When Se (P3121) is measured, the band gap is 1.79 eV (hexagonal (grey, metallic), 300 K). Calculations on t-selenium with r²SCAN yield a computed widest gap near the Fermi level of 1.063 eV and a computed gap between filled and empty levels of 1.063 eV.

Calculations on N incorporated on the O sublattice (N_O) (site 2 of 3) in Cu3O5Sr2 in Cmmm (1 of 20 replaced) with HSE06 (remark: doubtful: the cell isn't fully relaxed) yield a substitution energy of 3.77 eV.

Calculations on the (001) surface of FeAl3 in P42/mnm (9.4 Å film) with r²SCAN yield a work function of 3.86 eV.

With HSE06, we obtain for a neutral H vacancy (site 2 of 3) in CsB3H8 in Cmcm (72-atom cell) a mean outward shift of the defect site's first shell of neighbours of 0.022 Å and a largest shift of a host atom of 1.841 Å.

With PBEsol+DMFT, we obtain for CoI2O6 in P21 a largest lasting moment of a d shell in the paramagnet of 2.872 μB and a largest instantaneous moment of a d shell of 2.897 μB.

When GaTe0.5Se0.5 (alloy, monoclinic, C2/m) is measured, the band gap is 1.8 eV (nanostructure, photoluminescence). Calculations on Cl incorporated on the Te sublattice (Cl_Te) in ordered GaTe0.5Se0.5 in P-6m2 (1 of 8 replaced) with rev-vdW-DF2 (remark: doubtful) yield a computed widest gap near the Fermi level of 0.206 eV.

Calculations on CaY2GaO in P4/mmm with SevenNet-0 (machine-learned potential) yield a shear modulus (Hill average) of 38.05 GPa, a Young's modulus (Hill average) of 99.04 GPa, an elastic constant C11 of 161.9 GPa, an elastic constant C12 of 59.08 GPa, an elastic constant C13 of 38.28 GPa and an elastic constant C33 of 154.8 GPa.

Calculations on the (110) surface of SrY3In2 in Pmc21 (4.7 Å film) with optPBE-vdW yield a work function of 3.38 eV.

Calculations on GeMoSi in Cmmm with optB88-vdW yield a density of states within about 0.4 eV of the Fermi level of 0.180 states/eV per atom.

With BEEF-vdW, we obtain for the AsNb3P2(010) surface in Fdd2 (film thickness 7.1 Å) a work function of 4.28 eV.

Calculations on As incorporated on the P sublattice (As_P) (site 2 of 2) in HgP2 in Cm (1 of 24 replaced) with HISS yield a computed widest gap near the Fermi level of 0.764 eV and a computed gap between filled and empty levels of 0.764 eV.

Calculations on Ga2Se5 in C2/m with HSE06+D3(BJ) yield a formation energy of -0.46 eV/atom.